{"formula": "EuGe2-type BaSi₂", "case": "+1.5% shear strain between [11-20] and [0001]", "experimental value": "unstrained BaSi2 (phase not stated): band gap = 1.3 eV (indirect, approximate)", "xc": "GGA-PBE", "calculated band gap [eV]": 0.00}
{"formula": "trigonal KFeW₂O₈", "sg": "P3̄m1", "xc": "r²SCAN", "net magnetic moment μ [μ_B/atom]": 0.00}
{"formula": "tetragonal ordered K₀.₄Na₀.₆F", "sg": "I4/mmm", "xc": "GGA-PBE", "remark": "doubtful: it includes the strain energy of another functional's geometry", "formation energy per atom [eV atom⁻¹]": -2.66}
{"formula": "TiTaSi4", "sg": "C2/m", "case": "+0.5% biaxial strain in the (001) plane", "xc": "MACE-MPA-0 (machine-learned potential)", "energy difference ΔE with respect to the unstrained lattice [meV/atom]": 0.585, "average in-plane stress (tensile positive) [GPa]": 1.286}
{"formula": "rhombohedral NbS₂", "sg": "R3̄m", "xc": "rev-vdW-DF2", "volume [Å³/atom]": 19.6}
{"formula": "Mo₅B₂Si T2 phase", "experimental value": "band gap = 0 eV (a metal, no gap)", "xc": "revPBE", "calculated band gap [eV]": 0.00}
{"formula": "rhombohedral ordered Ga₀.₈Al₀.₂N", "sg": "R3m", "xc": "PET-MAD-S 1.6 (machine-learned potential)", "formation energy per atom [eV atom⁻¹]": -0.87}
{"formula": "monoclinic SnSi₃CGe₃", "sg": "Cm", "case": "-2.25% biaxial strain in the (001) plane", "xc": "GFN1-xTB (tight binding)", "energy difference ΔE with respect to the unstrained lattice [meV/atom]": 8.298, "average in-plane stress (tensile positive) [GPa]": -3.007}
{"formula": "ScIn3N4", "sg": "Pm-3m", "xc": "PET-OMat-S (machine-learned potential)", "Hill shear modulus [GPa]": 98.83, "isotropic Young's modulus in the Voigt–Reuss–Hill (VRH) scheme [GPa]": 246.9, "c11 [GPa]": 260.6, "c12 [GPa]": 115.8, "c44 [GPa]": 121.7}
{"formula": "monoclinic CuPdCo₄Pt₂", "sg": "P2/m", "xc": "WC", "mean density of states in a window of roughly ±0.2 eV centred on EF [states/eV per atom]": 1.093, "spin polarization ratio near the Fermi energy [%]": -68.33, "highest spin moment of any atom [μB]": 1.832}
{"formula": "V3Fe3Co2", "sg": "P-4m2", "case": "+1% biaxial strain in the (001) plane", "xc": "LDA", "volume [Å³/atom]": 11.0}
{"formula": "BeF2", "sg": "P6222", "experimental value": "volume = 12.43 Å³/atom (diffraction)", "xc": "GGA-PBEsol", "volume [Å³/atom]": 12.3}
{"formula": "orthorhombic FeCoF₂Cl₂", "sg": "Cmmm", "xc": "MACE-MPA-0 (machine-learned potential)", "remark": "without LO-TO splitting", "maximum zone-center phonon frequency (no LO-TO splitting) [cm-1]": 375}
{"formula": "trigonal Cu₂Pt₃", "sg": "P3̄m1", "xc": "SevenNet-0 (machine-learned potential)", "remark": "without LO-TO splitting", "maximum zone-center phonon frequency (no LO-TO splitting) [cm-1]": 214}
{"formula": "Ruddlesden-Popper Sr2ZrO4", "sg": "I4/mmm", "case": "-4.5% biaxial strain in the (001) plane", "xc": "BLYP", "energy difference ΔE with respect to the unstrained lattice [meV/atom]": 54.07, "average in-plane stress (tensile positive) [GPa]": -13.12}
{"formula": "anti-CdI2-type Ag₂O", "case": "-2% uniaxial strain along [11-20]", "experimental value": "unstrained Ag2O (Pn-3m): volume = 17.50 Å³/atom (diffraction)", "xc": "PBE+D4", "volume [Å³/atom]": 14.0}